Calculated properties

According to MACE-MPA-0 (machine-learned potential), AlScCdSe$_3$Te in P1, No. 1 has a V/N of 30 Å³ per atom. At the r2SCAN+rVV10 level, Ra$_4$S$_3$O in C2/m, No. 12 shows a calculated electronic band gap of 2.4 eV. At the LDA+SOC level, Mg2SeTe in P4/mmm (remark: doubtful: it includes the strain energy of another functional's geometry) shows a formation energy per atom of -1.0 eV/atom. According to rVV10, Ba4CaTe5 in I4/mmm (remark: doubtful: it includes the strain energy of another functional's geometry) has a formation energy per atom of -1.8 eV/atom. At the SG4 level, the zirconium boride Zr$_3$B$_4$ in Immm, No. 71 shows a formation energy per atom of -0.9 eV/atom. At the DFT-PBEsol level, AlTlPAs in R3m, No. 160 (lattice parameters set to InAlPAs values) (remark: without LO-TO splitting) shows a top zone-centre optical mode of 440 cm^-1. At the PET-MAD-S 1.6+D3(BJ) (machine-learned potential) level, Be$_2$FrBO$_3$F$_2$ in R32, No. 155 (ε$_{biax}$ = -2% in the (0001) plane) shows an E(ε) − E(0) of 7.934 meV/atom and a mean in-plane normal stress in the tension-positive convention of -4.603 GPa. Experimentally, unstrained LiO (P63/mmc) has a volume of 8.47 Å³/atom (diffraction). At the optB88-vdW level, the lithium oxide LiO in P-62m, No. 189 (uniaxial strain ε = +2% along [1-100]) shows a V/N of 9 Å³ per atom. According to DFT (r2SCAN), Al$_4$N$_2$AsSb in Pmm2, No. 25 has a density of states within about 0.4 eV of the Fermi energy of 0.167 states/eV per atom. According to r2SCAN+D3(BJ), AlGaInYN$_4$ in Pm, No. 6 has a V/N of 13 Å³ per atom. According to PBEsol+SOC, the Y-Pd-Zn compound Y$_3$Pd$_2$Zn in P4/mmm, No. 123 has a density of states within about 0.2 eV of the Fermi energy of 0.679 states/eV per atom. According to DFT (r2SCAN), the Zr-Cr compound Zr$_5$Cr in Cmmm, No. 65 (remark: without LO-TO splitting) has a top zone-centre optical mode of 196 cm^-1.